Computed values

AlCu in Cmmm
functional: EAM (force field)
volume: 16.7 Å³/atom
lab value: AlCu (C2/m): volume = 14.03 Å³/atom (diffraction)

ZrNbZn in I4mm
functional: DFT-PBEsol
volume: 17.7 Å³/atom

CaReF$_6$ in R$\bar{3}$
functional: DFT-PBEsol
volume: 18.1 Å³/atom

YCuNiP$_2$ in I$\bar{4}$m2
functional: DFT-PBEsol
volume: 14.2 Å³/atom

In$_3$BN$_2$P$_2$ in P3m1
functional: DFT-r2SCAN
volume: 17.1 Å³/atom

InAl$_3$N$_3$As in P3m1
functional: DFT-PBEsol
volume: 14.2 Å³/atom

Sr2CaAu in P4mm
functional: SevenNet-0 (machine-learned potential)
volume: 37.7 Å³/atom

Pb$_2$GeSi$_7$ in Imm2
functional: DFT-PBEsol
volume: 23.5 Å³/atom

K$_5$RbP$_2$ in P3m1, biaxial ε$_∥$ = -1.5%, (0001) plane
functional: DFT-PBEsol
volume: 34.1 Å³/atom

PbCd$_4$S$_3$Se$_2$ in C2/m
functional: DFT-r2SCAN
volume: 22.5 Å³/atom

Ru$_3$Al$_5$ in Pmm2
functional: DFT (LDA)
volume: 13.9 Å³/atom

MgCd$_2$Zn$_2$S$_5$ in Imm2
functional: WC
volume: 22.5 Å³/atom

delafossite PtCoO$_2$, external pressure of 15 GPa
functional: DFT-PBEsol
volume: 9.6 Å³/atom

Ta2HfSi2C5 in P3m1
functional: DFT-HSE06
volume: 12.9 Å³/atom

In2AlGaSe6 in P1
functional: DFT-r2SCAN
volume: 27.5 Å³/atom

Ba$_3$InO$_5$ in I4/mcm
functional: DFT-PBEsol
volume: 17.7 Å³/atom

PbCd2S3 in Imm2
functional: DFT-PBEsol
volume: 27.6 Å³/atom

MgCdZnTe$_3$ in P2
functional: PET-OMat-S (machine-learned potential)
volume: 29.7 Å³/atom

Ca$_2$Ag$_2$SeTeF$_2$ in P4mm
functional: DFT-r2SCAN
volume: 19.6 Å³/atom

Bi3 La3 Lu1 Sb3 Y2 in Cm
functional: DFT-HSE06
volume: 32.8 Å³/atom

Ni$_2$GeO$_4$ in Fd$\bar{3}$m
functional: DFT-HSE06
volume: 10.0 Å³/atom

InGa$_3$P$_3$As in R3m
functional: GFN1-xTB (tight binding)
volume: 23.4 Å³/atom

InGaN$_2$ in P3m1, external pressure of 3 GPa
functional: DFT-HSE06
volume: 13.2 Å³/atom

TiMo$_2$Si$_2$C$_5$ in R3m
functional: optPBE-vdW
volume: 12.0 Å³/atom

PtCu$_3$ in Pm$\bar{3}$m, ε$_{biax}$ = +2.4% in the (001) plane
functional: DFT-r2SCAN
volume: 12.6 Å³/atom

CsBaBr3 in I4/mcm
functional: SevenNet-0+D3(BJ) (machine-learned potential)
volume: 45.3 Å³/atom

InGa$_2$AlPN$_3$ in Pmm2
functional: DFT-PBEsol
volume: 14.1 Å³/atom

K$_3$InI$_4$ in I4/mmm, +3% [100] uniaxial strain
functional: SevenNet-0 (machine-learned potential)
volume: 47.6 Å³/atom

CaInBr3 in Cmcm
functional: MACE-MPA-0 (machine-learned potential)
volume: 34.3 Å³/atom

SnPb$_3$Te$_4$ in Pm$\bar{3}$m
functional: DFT-PBEsol
volume: 32.8 Å³/atom

Hf$_2$TiSiO$_8$ in Cmm2
functional: DFT-PBEsol
volume: 10.7 Å³/atom

Cs$_3$RbAu$_2$Bi$_2$ in Pm
functional: MACE-MPA-0 (machine-learned potential)
remark: doubtful: it relaxed to a cell whose proportions differ from the given one's by over 8%
volume: 44.6 Å³/atom